Calculated properties

| crystal | space group | system | theory | remark | result | experimental value |
|---|---|---|---|---|---|---|
| SnPtSSeTe2 | P3m1 | (2,2) superlattice | PBE+D3(BJ) | - | electronic density of states near the Fermi level (within about 0.4 eV) 0.388 states/eV per atom | - |
| CuPd | P4/nmm | (2,2) superlattice | DFT (PBE) | - | volume 13.7 Å³ per atom | CuPd (Pm-3m): volume 13.34 Å³/atom (diffraction) |
| VSnS4 | P-3m1 | - | DFT (LDA) | - | net spin moment 0.16 μB per atom | - |
| Ba2ZnMoO6 | Fm-3m | - | DFT (LDA) | - | theoretical electronic band gap 2.19 eV | - |
| TmFe2SiGe | I4mm | (1,1) superlattice | PET-OMat-S (machine-learned potential) | - | volume 15.2 Å³ per atom | - |
| NaAgCl2 | P4/mmm | 1 + 1 superlattice | DFT (PBEsol) | - | ⟨ε_∞⟩ 3.999; directionally averaged long-wavelength refractive index 2.000 | - |
| CdZn3SeSTe2 | P3m1 | (1,1) superlattice | Stillinger-Weber (force field) | - | volume 25.9 Å³ per atom | - |
| tulameenite (FePt2Cu) | - | - | PW91 | not the ground state; doubtful: it includes the strain energy of another functional's geometry | ΔH_f -0.21 eV per atom | - |